Simulation summary

[r2SCANh] MoIn3Al8Sb12 (space group P1) (remark: the magnetic order is undecided): maximum local moment m_max = 2.16 μB, Js = 0.00 T
[r²SCAN] Zr5CrSb2 (space group I4/mcm): maximum local moment m_max = 2.84 μB, Js = 0.00 T, magnitude of the spin polarisation P at the Fermi energy = 0.00 %, lowest energy among non-FM spin configurations, referenced to FM = -79 meV per magnetic atom
[r²SCAN] L12 FePt3 (space group Pm-3m): maximum local moment m_max = 3.61 μB, Js = 0.00 T, magnitude of the spin polarisation P at the Fermi energy = 0.00 %, lowest energy among non-FM spin configurations, referenced to FM = -36 meV per magnetic atom; vs experimental value: ordered moment = 3.3 μB (for Fe, neutron diffraction); FePt3 (disordered fcc, Fm-3m): saturation moment per atom = 1 μB (disordered by cold working, low temperature)
[r²SCAN] Tc2FeRh (space group I-4m2): maximum local moment m_max = 2.87 μB, Js = 0.00 T, magnitude of the spin polarisation P at the Fermi energy = 0.00 %
[r²SCAN] VCr3Ga2C2 (space group P3m1): maximum local moment m_max = 1.61 μB, Js = 0.00 T, magnitude of the spin polarisation P at the Fermi energy = 0.00 %, lowest energy among non-FM spin configurations, referenced to FM = -52 meV per magnetic atom
[r²SCAN] Ni7Ir3 (space group C2/m): maximum local moment m_max = 0.92 μB, Js = 0.79 T, magnitude of the spin polarisation P at the Fermi energy = 56 %, lowest energy among non-FM spin configurations, referenced to FM = 33 meV per magnetic atom
[r2SCAN+U] Ni7SnTa16O48 (space group C2/m): maximum local moment m_max = 1.72 μB, Js = 0.17 T
[r²SCAN] Cr3Ir7 (space group P21/m): maximum local moment m_max = 2.34 μB, Js = 0.00 T, magnitude of the spin polarisation P at the Fermi energy = 0.00 %, lowest energy among non-FM spin configurations, referenced to FM = -102 meV per magnetic atom
[r2SCAN+U+rVV10] CrTi2O6 (space group P-31m): maximum local moment m_max = 2.07 μB, Js = 0.26 T, magnitude of the spin polarisation P at the Fermi energy = 100 %, lowest energy among non-FM spin configurations, referenced to FM = 60 meV per magnetic atom
[r²SCAN] Ce3Rh4Si4 (space group Immm) (remark: the magnetic order is undecided): maximum local moment m_max = 0.79 μB, Js = 0.14 T, magnitude of the spin polarisation P at the Fermi energy = 51 %, lowest energy among non-FM spin configurations, referenced to FM = 0.0 meV per magnetic atom